formula, symmetry, system, functional, remark, result, measured
lead scandium niobate (Pb2ScNbO6), "C2/m, monoclinic", -, DFT-PBEsol, doubtful, electron effective mass 0.32 electron masses, -
TiSnPtS6, "P3m1, trigonal", -, hybrid DFT (HSE06), -, theoretical band gap 1.02 eV, -
NbMo, "Cmmm, orthorhombic", -, MS2, -, volume 16.7 Å³ per atom, -
C2H4N2Se2, P21/c, at 1 GPa, rVV10, -, volume 12.6 Å³ per atom, -
Ir7In, "Fm-3m, cubic", -, hybrid DFT (HSE06), doubtful, density of states within about 0.2 eV of the Fermi level 0.701 states/eV per atom, -
MgPb5Se2Te4, "P3m1, trigonal", -, DFT-PBEsol, -, hole mass (harmonic mean over directions) 0.218 m_e, -
Mo2W2S7Te, "P3m1, trigonal", -0.8% uniaxial deformation along [11-20], rev-vdW-DF2, -, "hole mass (harmonic mean over directions) 1.289 m_e; energy relative to the unstrained cell 0.815 meV/atom; uniaxial stress, positive in tension -1.698 GPa", -
FeCoNi6, Pmm2, -, DFT-PBEsol, -, formation energy -0.03 eV per atom, -
C10H4Br2N4S4, "P2_1/c, monoclinic", pressurized to 4 GPa, r2SCAN+D4, -, volume 12.6 Å³ per atom, "C10H4Br2N4S4 (P21/c) at ambient pressure: volume = 15.41 Å³/atom (296 K, diffraction)"
cobalt digermanide (CoGe2), "C2/m, monoclinic", -, DFT (r2SCAN), -, elastic Debye temperature 396.6 K, -
HfRh5, "Cmmm, orthorhombic", at the lattice parameters of TiRh5, DFT (LDA), -, theoretical band gap 0.00 eV, -
Hf4IrNi3, R-3m, -, DFT (r2SCAN), -, formation energy -0.56 eV per atom, -
YCr2AlO6, "R3, rhombohedral", "R3 configuration, 100% heteroatomic pairs", r2SCAN+rVV10, -, magnetic moment 0.60 μB per atom, -
scheelite-type barium tungstate, -, shear strain of +6.75% between the [001] and [110] directions, DFT-PBEsol, doubtful, hole mass (harmonic mean over directions) 2.846 m_e, -
Ba2MgN6C6O6, "R-3, rhombohedral", -, hybrid DFT (HSE06), -, lattice constant a 6.976 Å; lattice constant c 17.22 Å; density 3.783 g/cm³; mean distance to the nearest neighbour 1.490 Å, "a = 6.979, c = 16.976 Å (153 K, diffraction)"
Au6Al, "R-3, rhombohedral", pressurized to 20 GPa, DFT-PBEsol, -, reflectance at 589 nm 79.85 %; refractive index at 589 nm 0.839; extinction coefficient at 589 nm 3.643; extinction coefficient at 193 nm 1.532, -
Mn4GaAl3, "Pmmm, orthorhombic", spins antiparallel between neighbouring (010) planes, DFT (r2SCAN), -, density of states within about 0.4 eV of the Fermi level 0.535 states/eV per atom; largest spin moment on one atom 3.517 μB; energy relative to the ferromagnetic start 0.66 meV per Mn atom, -
Ge2OF2, "P4_2/nmc, tetragonal", -, DFT (LDA), -, electron effective mass 1.15 electron masses, -
Al5CuSe6S2, "R3m, rhombohedral", -, DFT-PBEsol, -, hole mass (harmonic mean over directions) 0.735 m_e, -
Sn4CdSe2Te3, "R3m, rhombohedral", -, MACE-MPA-0 (machine-learned potential), -, bulk modulus 33 GPa, -
Co4PtAl3, "P4mm, tetragonal", -, DFT (r2SCAN), -, volume 12.6 Å³ per atom, -
TaCo6Cu, "P4/mmm, tetragonal", +3% uniaxial deformation along [001], EAM (force field), -, volume 12.0 Å³ per atom, -
InGa2BSb4, "R3m, rhombohedral", -, DFT-PBEsol, -, density of states within about 0.2 eV of the Fermi level 0.083 states/eV per atom; shear modulus (Hill average) 29.22 GPa; Young's modulus (Hill average) 74.47 GPa; elastic constant C11 91.97 GPa; elastic constant C12 34.96 GPa; elastic constant C13 30.58 GPa, -
Al3N2As, "I-4m2, tetragonal", under biaxial strain of -0.75% in the (001) plane, PET-OMAD-S (machine-learned potential), -, "energy relative to the unstrained cell 0.687 meV/atom; mean in-plane stress, positive in tension -1.085 GPa", -
ZrTaCoSi2, "I-4m2, tetragonal", -, SevenNet-l3i5 (machine-learned potential), -, formation energy -0.55 eV per atom, -
VCo, "Pm-3m, cubic", "[111] axis strained by +3%, remaining dimensions unchanged", DFT (LDA), -, density of states within about 0.2 eV of the Fermi level 1.408 states/eV per atom; mean Fermi velocity 2.394 10⁵ m/s; spin polarisation near the Fermi level 37.19 %; largest spin moment on one atom 1.113 μB; magnetocrystalline anisotropy (positive for an easy axis) 0.000 meV/atom; magnetocrystalline anisotropy per volume (positive for an easy axis) 0.002 MJ/m³, -
Mn2Pt3Ni5, P4/mmm, -, DFT-PBEsol, -, formation energy -0.03 eV per atom, -
CaAuAl, "Pnma, orthorhombic", -, rMS-RPBEl, doubtful: it includes the strain energy of another functional's geometry, formation energy -0.71 eV per atom, -
CdI2-type silicon disulfide, -, shear strain of +6.75% between the [0001] and [11-20] directions, HSE06+D3, -, mean distance to the nearest neighbour 2.284 Å; shortest distance from S to its first shell of neighbours 2.284 Å; longest distance from S to its first shell of neighbours 2.291 Å, -
Ti5TaSb2, P-4m2, +1% uniaxial strain along [001], DFT-PBEsol, -, volume 17.3 Å³ per atom, -
VPd2Au, R-3m, -, DFT (r2SCAN), -, density of states within about 0.2 eV of the Fermi level 0.863 states/eV per atom; mean Fermi velocity 4.277 10⁵ m/s; energy relative to the P4/mmm structure 65.00 meV/atom, -
WMoRu5Ir, "C2, monoclinic", -, DFT (r2SCAN), -, volume 14.1 Å³ per atom, -